Calculated properties

Crystal  Symmetry  Case  Functional  Remark  Result  lab value
Nowotny–Juza AsLiZn  -  +2% uniaxial strain along [110], other dimensions held  M11  -  calculated electronic band gap 5.6 eV  unstrained AsLiZn (F-43m): band gap = 1.51 eV (300 K, optical absorption edge)
SV  P-6m2, hexagonal  -  LDA  -  mean atomic volume 13 Å³/atom  SV (P63/mmc): volume = 14.21 Å³/atom (diffraction)
Ge2Sn3  R3m, rhombohedral  -  r²SCAN  -  lowest zone-center optical phonon frequency (negative if imaginary) 31.13 1/cm  -
BaCoMnP2  I-4m2, tetragonal  -  r²SCAN  -  N(E) within ~0.2 eV of EF 0.535 states/eV per atom; polycrystalline shear modulus in the Voigt-Reuss-Hill approximation 59.34 GPa; E_Hill 147.5 GPa; C11 200.4 GPa; C12 59.34 GPa; C13 60.61 GPa  -
Al3InN2P2  P3m1, trigonal  -  LDA  -  lowest zone-center optical phonon frequency (negative if imaginary) 51.24 1/cm  -
AlAs2B4Sb3  Imm2, orthorhombic  +1.5% uniaxial strain along [001]  GGA-PBEsol  -  lowest zone-center optical phonon frequency (negative if imaginary) 59.71 1/cm  -
NbMoVCrC2  P4mm  -  MACE-MPA-0 (machine-learned potential)  -  polycrystalline shear modulus in the Voigt-Reuss-Hill approximation 139.4 GPa; E_Hill 358.2 GPa; C11 484.1 GPa; C12 249.4 GPa; C13 138.4 GPa; C33 489.3 GPa  -
3R-AgAlO2  -  -  GGA-PBEsol  doubtful: it relaxed to a cell whose proportions differ from the given one's by over 8%  mean atomic volume 11 Å³/atom  AgAlO2 (P63/mmc): volume = 11.09 Å³/atom (diffraction)
In6Ti  Fm-3m, cubic  on the lattice of ZrIn6  r²SCAN  doubtful  net spin moment 0.1 μ_B/atom  -
Al4CdRu3  Pmmm, orthorhombic  -  GGA-PBEsol  -  Debye temperature derived from elastic moduli 454.8 K  -
Cl6HfLi2  R-3, rhombohedral  -  optB88-vdW  -  harmonic mean of the directional hole effective masses 1.203 mₑ; polycrystalline shear modulus in the Voigt-Reuss-Hill approximation 12.47 GPa; E_Hill 31.26 GPa; C11 51.99 GPa; C12 14.60 GPa  -
AgBrCl3Na3  Pm-3m, cubic  -  HSE  -  calculated electronic band gap 3.3 eV  -
GaO4Ta  Cmmm, orthorhombic  -  LDA  -  transverse acoustic velocity vT in polycrystalline form 3.590 km s⁻¹; Debye temperature derived from elastic moduli 542.8 K  -
BeBr2I2Zn  C2, monoclinic  -  TASK  -  harmonic mean of the directional hole effective masses 1.865 mₑ  -
GeSe  Cmcm, orthorhombic  -  r²SCAN+SOC  -  N(E) within ~0.2 eV of EF 0.076 states/eV per atom  -
Ag4Ba3Se6Sr  Cm, monoclinic  -1.5% biaxial strain in the (100) plane, other dimensions held  GGA-PBEsol  without LO-TO splitting  maximum zone-center phonon frequency (no LO-TO splitting) 183 1/cm  -
Y2ScInN4  Cmmm  -  GGA-PBEsol  -  formation energy per atom -1.3 eV per atom  -
In2SbSe  P4/mmm  on the lattice of In2SbTe  HISS  without LO-TO splitting  maximum zone-center phonon frequency (no LO-TO splitting) 136 1/cm  -
fcc Sr  -  -  LDA  -  K0 14 GPa  bulk modulus = 12.4 GPa (quoted experiment)
AlF8In2Y  P-1, triclinic  -  GGA-PBEsol  -  transverse acoustic velocity vT in polycrystalline form 1.987 km s⁻¹; Debye temperature derived from elastic moduli 260.8 K  -
H2IK  Pmmn, orthorhombic  -  rVV10  doubtful  harmonic mean of the directional hole effective masses 1.302 mₑ  -
Ga4InPSb4  I-4, tetragonal  -  HSE  -  calculated electronic band gap 0.9 eV  -
GeMgO6Y2  R-3, rhombohedral  -  GGA-PBEsol  -  total (electronic + ionic) dielectric constant 41  -
MgAl2Se4  Fd-3m  -  r²SCAN  -  mean atomic volume 22 Å³/atom  -
Al2Fe3Ga  P4/mmm, tetragonal  -2.4% biaxial strain in the (001) plane  PET-OMat-S (machine-learned potential)  -  mean atomic volume 12 Å³/atom  -
Ba2SrAs2  P-3m1  -  r²SCAN  -  D_calc 4.646 g cm⁻³; mean nearest-neighbor separation 3.277 Å; length of lattice vector a 5.459 Å; c-axis lattice parameter 7.092 Å; mean As-site bond distance (CN = 8) 3.400 Å  -
B2CoNi  Pmn2_1, orthorhombic  -  r²SCAN+rVV10  -  mean atomic volume 8 Å³/atom  -
A15 Nb3Sn  Pm-3n, cubic  -  MS2  doubtful: the average over energy may be far from the value at the Fermi level itself, and can even change the other way  N(E) within ~0.2 eV of EF 1.472 states/eV per atom  -
Hf2SSe5Sn  P3m1, trigonal  -  r²SCAN+D3(BJ)  -  mean atomic volume 25 Å³/atom  -
O2Zr  P4_2/nmc, tetragonal  +3% shear strain between [100] and [001]  r²SCAN  -  ΔE vs. the undeformed cell 0.930 meV atom⁻¹; shear component of the stress tensor 0.870 GPa  -
Ba2O4Si  Fddd, orthorhombic  -  r²SCANh  -  mean atomic volume 17 Å³/atom  Ba2O4Si (Pnma): volume = 15.84 Å³/atom (diffraction)
AgS3ScSr  Cmcm, orthorhombic  -  BLYP  -  mean atomic volume 23 Å³/atom  -